First-principles data

keatite (SiO2) [P43212]
functional: DFT (r2SCAN)
formation enthalpy: -3.01 eV per atom
lab value: SiO2 (α quartz, P3121): formation enthalpy = -911 kJ/mol (298.15 K)

Pd5AuBi4 [#25], spin-unpolarized
functional: DFT (r2SCAN)
formation enthalpy: -0.18 eV per atom

Tl2HgGeS4 [I-42m]
functional: HSE06+D3
calculated electronic band gap: 1.45 eV

hexagonal CrH [P63/mmc], no spin
functional: DFT (r2SCAN)
mass per unit volume: 6.70 g cm⁻³
energy of cohesion: 2.78 eV per atom
density of states at the Fermi level: 0.504 per eV per atom

TlPbI3 [#63]
functional: an optimally tuned hybrid (PBE-based)
tuned percentage of short-range HF exchange: 39.0 %
spread Ω of the Wannier function used in the optimal tuning: 3.11 Å²

Na2NiTiO4 [#10]
functional: DFT (r2SCAN)
mass per unit volume: 4.33 g cm⁻³
ΔE vs. competing phases: 10 meV per atom
energy of cohesion: 5.13 eV per atom
lab value: Na2NiTiO4 (NaFeO2 type, R-3m): density = 4.29 g/cm³ (X-ray density)

CsGa3 [#119]
functional: DFT (r2SCAN)
volume per atom: 26.0 Å^3/atom
lab value: volume = 26.96 Å³/atom (diffraction)

Ba4Ni3O9 [#44]
functional: r2SCAN+U
mass per unit volume: 6.34 g cm⁻³
ΔE vs. competing phases: 31 meV per atom

GaAl2CrO6 [#146]
functional: r2SCAN+U
formation enthalpy: -2.82 eV per atom

Nb4ReRu3 [#229]
functional: DFT (PBE)
incompressibility: 243 GPa

ZrNi3 [Pmmn]
functional: DFT (PBE)
net magnetic moment μ: 0.00 μ_B/atom

AcSbTe [Pnma]
functional: DFT (r2SCAN)
mass per unit volume: 7.60 g cm⁻³
ΔE vs. competing phases: 24 meV per atom
energy of cohesion: 4.24 eV per atom

cubic perovskite BaZrO3
functional: PBE0
calculated electronic band gap: 5.47 eV
lab value: band gap = 5.0 eV (perovskite, powder, optical spectroscopy)

Li2GeC3Br4 [P-3m1]
functional: r2SCAN+rVV10
volume per atom: 21.8 Å^3/atom

CeRuZn [Pnma]
functional: DFT (r2SCAN)
net magnetic moment μ: 0.00 μ_B/atom

VWFe [#107]
functional: DFT (r2SCAN)
net magnetic moment μ: 0.41 μ_B/atom